Within PBEsol, α-BeSO$_{4}$ ((001)-plane biaxial strain: +2.4%, cell clamped out of plane) is found to have a mean NN distance of 1.506 Å, a shortest O nearest-neighbour distance of 1.482 Å and a maximum distance from O to its first-shell neighbors of 1.628 Å. 3C-SiC (space group F-43m) (at 10 GPa) was studied in AM05, where its atomic volume equals 9.9 Å^3/atom. In the lab, SiC (F-43m) at ambient pressure shows a volume of 10.35 Å³/atom (diffraction). Within PET-OMAD-S (machine-learned potential), ZnKSb (space group P6$_{3}$/mmc) is found to have a bulk modulus B$_{0}$ of 27 GPa. Al$_{4}$OsCo$_{3}$ (space group Im$\bar{3}$m) was studied in LDA, where its longitudinal sound velocity v$_{l}$ (polycrystalline) equals 6.917 km s⁻¹, its transverse wave speed c$_{T}$ in a polycrystalline solid equals 4.033 km s⁻¹ and its Debye temperature derived from elastic moduli equals 587.5 K.